Calculated properties

## AlGa3O6 (Pna21)
r2SCAN+rVV10 results
density-of-states mass of the electrons: 0.31 mₑ
density-of-states mass of the holes: 12.68 mₑ
electrons' least distance to the next band, among the states near their edge: 1.98 eV
electron mass in the lightest direction: 0.31 mₑ
electrons' distance to the next band at their edge: 2.20 eV
hole mass in the lightest direction: 6.75 mₑ

## AuSbTe (P3m1)
r2SCAN results
volume: 26 Å³ per atom

## W2VB4(015) surface (Immm)
r2SCAN results
surface energy: 2.4 J/m²

## lithium strontium orthosilicate (P3121)
an estimate of Ce³⁺'s light (PBEsol ΔSCF and a learned potential's force constants) results
estimated Stokes shift of Ce³⁺: 0.24 eV
estimated width of each of Ce³⁺'s two emission bands at 300 K: 210 meV